Simulation summary

compound	space group	system	expt.	method	remark	result
(10-10)-oriented Hf₆PtP₂ surface	P-62m	6.3-Å-thick slab	-	DFT-PBEsol	-	surface energy σ 1.92 J/m2
SiC3N4	Pm	-	-	DFT (r2SCAN)	-	calculated band gap 1.80 eV
(11-20)-oriented ScAu₂Zn₂Ga surface	P-3m1	8.9-Å-thick slab	-	TM	-	density of electronic states g(E) within roughly 0.2 eV on either side of the Fermi level 0.402 states/eV per atom
CoGe (cobalt monogermanide)	Pnma	(001) face, 6.0-Å-thick slab	-	optB86b-vdW	doubtful: it includes the strain energy of another functional's geometry	surface energy σ 2.02 J/m2
Ta₂Nb₂Mn	I4/mmm	-	-	r²SCAN+rVV10	-	density of electronic states g(E) within roughly 0.2 eV on either side of the Fermi level 0.772 states/eV per atom
Mg₁₁MnB₄N₁₂	Cm	near configuration	-	r²SCAN+rVV10	doubtful: the reference from which the result counts may be unsound	binding energy Eb of the defect pair (negative for attraction) -0.680 eV
BaCaAu2Sb2	P-3m1	neutral Au vacancy, 24-atom cell	-	DFT (r2SCAN)	-	average outward displacement of the defect's nearest neighbors -0.110 Å; maximum displacement of a host atom from its unrelaxed position 0.132 Å
RbCo₃O₆	-	slab model of the (010) surface, approximately 13 Å thick, indexed in the ordered unit cell, with Rh on the outermost Co sites	-	DFT-PBEsol	-	maximum local spin moment 0.482 μB
CsGaSe₂	C2/c	neutral cesium-site vacancy, relative to the pure elements, supercell of 32 atoms	-	DFT (r2SCAN)	-	E_form 4.00 eV
(100)-oriented Ta₃Mo surface	P2₁/m	10.6-Å-thick slab	-	DFT (r2SCAN)	-	surface energy σ 3.05 J/m2
Mn2Pt5Zn	Pbam	(100) surface, 5.4 Å film	-	DFT-PBEsol	-	surface energy σ 2.29 J/m2
ordered Hf₀.₆Zr₀.₄S₀.₄Se₁.₆	Cm	2D sheet, 1 monolayer	-	r²SCAN+D3(BJ)	doubtful	electron band mass 0.39 m_0
(100)-oriented CaRh₂Si₂ surface	I4/mmm	6.1-Å-thick slab	-	hybrid DFT (HSE06)	-	calculated band gap 0.00 eV
Sn₂PtS₆	-	neutral sulfur-site vacancy (next to 1 Pt and 2 Sn) in a sheet, 27-atom simulation cell	-	HSE12	doubtful	valence band maximum below the vacuum level 6.47 eV
CaZnIn₄	Cmcm	-	-	DFT (LDA)	-	calculated band gap 0.00 eV
(110)-oriented HfAu₂Zn surface	Fm-3m	9.2-Å-thick slab	-	DFT (r2SCAN)	-	avg. NN distance rNN 2.775 Å; slab thickness d between the centres of the outermost atoms 7.299 Å; minimum nearest-neighbour distance 2.747 Å
(110)-oriented Na₂LiRhH₆ surface	Fm-3m	7.6-Å-thick slab	-	DFT (r2SCAN)	-	surface energy σ 0.63 J/m2
(110)-oriented Nb₂Te₃ surface	P2₁/m	9.5-Å-thick slab	-	DFT (r2SCAN)	-	valence band maximum below the vacuum level 3.87 eV
ordered Sn₀.₅Si₀.₅	Cm	-	-	AM05	doubtful: it includes the strain energy of another functional's geometry	formation energy 0.14 eV per atom
Mg₂InBi	Pmmn	-	-	DFT (r2SCAN)	doubtful	density of electronic states g(E) within roughly 0.4 eV on either side of the Fermi level 0.418 states/eV per atom
UCuPO	P4/nmm	-	a = 3.782 Å (single crystal, 153 K, single-crystal X-ray diffraction)	DFT-PBEsol	-	lattice parameter along the a axis 3.700 Å; c-axis lattice parameter 8.141 Å; calculated density 10.38 g/cm³; avg. NN distance rNN 2.317 Å; minimum nearest-neighbour distance 2.287 Å
(100)-oriented Ga₅N₂P₂As surface	Imm2	5.5-Å-thick slab	-	HISS	-	calculated minimum vertical band gap 1.294 eV
In2GaTe3	I4/mmm	(100) surface, 4.3 Å film	-	DFT (LDA)	-	work function Φ 4.94 eV
CaP₄	P2₁/c	-	-	BLYP	-	mh* (harmonic average over directions) 0.569 m_0